First-principles data

Compound & Symmetry & System & Theory & Remark & Result & lab value \\
\hline
Ga$_3$AlO$_6$ & Cm & - & HSE06@PBE & - & theoretical VBM–CBM gap 4.48 eV & Al0.5Ga1.5O3 (alloy, monoclinic beta, C2/m): band gap = 5.15 eV (film, XPS energy loss onset) \\
NiCoSi$_2$(110) & P4/mmm & 7.8 Å slab & PBEsol & - & mean nearest-neighbour (NN) spacing 2.330 Å; film thickness t from the outermost nuclear positions 6.024 Å; shortest interatomic contact 2.249 Å & - \\
Bi$_2$AlGa(11$\bar{2}$0) & P3m1 & 11.2 Å slab & r2SCAN & - & CBM depth below vacuum 3.93 eV & - \\
CoPdAs & Pnma & (001) surface, 10.4 Å film & PBE & - & surface energy per unit area 1.29 J/m2 & - \\
δ′-Al$_3$Li(111) & - & 11.6 Å slab & PBE & doubtful: it includes the strain energy of another functional's geometry & surface energy per unit area 0.77 J/m2 & - \\
CuAl & P$\bar{1}$ & Ge incorporated on the Al sublattice (Ge$_\text{Al}$) (next to 5 Al and 6 Cu), 1/15 substitution & PBE & doubtful: it includes the strain energy of another functional's geometry & substitution energy 0.84 eV & - \\
TiMoN2 & P-3m1 & (10-10) surface, 7.4 Å film & vdW-DF-cx & - & density of states N(E) averaged over approximately E$_F$ ± 0.2 eV 0.597 states/eV per atom & - \\
WP & P$\bar{6}$m2 & - & r2SCAN & - & cell length a 3.236 Å; c 3.193 Å & - \\
Na2CdSnTe4 & I-42m & (100) surface, 4.1 Å film & HSE06@PBE & - & ionisation energy 5.95 eV & - \\
TaWSe4 & C2/m & sheet, 3 layers & WC & - & WF 5.51 eV & - \\
KTiZrSnO6 & Cm & - & PBEsol & - & mean interatomic distance between tin and its 4 nearest neighbouring atoms 2.097 Å; mean interatomic distance between zirconium and its 4 nearest neighbouring atoms 1.959 Å & - \\
TaNb2WO8 & Cmm2 & - & PBEsol & - & bulk modulus 266 GPa & - \\
Zr$_2$HfCN$_2$(001) & Immm & 4.9 Å slab & r²SCAN+rVV10 & - & density of states N(E) averaged over approximately E$_F$ ± 0.2 eV 0.376 states/eV per atom & - \\
ZnCdMgO$_3$ & P3m1 & -1% biaxial strain in the (0001) plane & PBEsol & - & cell length a 3.068 Å; c 7.762 Å & - \\
AlInAsSb & Pmm2 & neutral Sb vacancy defect (Vac$_\text{Sb}$), 32-atom supercell, referenced to the pure elements & PBE+D3(BJ) & doubtful: it includes the strain energy of another functional's geometry & E$_{form}$ 2.57 eV & - \\
InGa2N3 & Cm & (010) surface, 5.0 Å film & HSE06@PBE & - & theoretical smallest direct gap 1.616 eV & - \\
graphite (C) & P6$_3$/mmc & freestanding sheet, 4 layers thick & rev-vdW-DF2 & - & energy of cleavage 0.41 J/m2 & - \\
PdPt$_3$Si$_4$ & Pm & Au incorporated on the Pt sublattice (Au$_\text{Pt}$) (site 2 of 3), 1/12 substitution & vdW-DF & - & density of states N(E) averaged over approximately E$_F$ ± 0.4 eV 0.266 states/eV per atom & - \\
MgCaLi$_4$Si$_2$ & R3m & - & PBEsol & - & atomic volume 18.3 Å³/atom & - \\
MnCdCl$_4$ & P2/m & freestanding sheet, 2 layers thick & HSE06 & - & CBM depth below vacuum 3.46 eV & - \\
BAl$_2$P$_2$As(100) & Imm2 & 9.2 Å slab & r2SCAN & - & ionisation energy 5.73 eV & - \\
SbGaSe$_2$Te & R3m & - & PBE+D3(BJ) & - & cell length a 3.928 Å; c 28.07 Å & - \\
MoAs$_2$(100) & C2/m & 11.8 Å slab & PBEsol & - & surface energy per unit area 1.34 J/m2 & - \\
CdZnTe$_2$(110) & I$\bar{4}$2d & 6.7 Å slab & PBE0@PBE & - & theoretical smallest direct gap 3.114 eV & - \\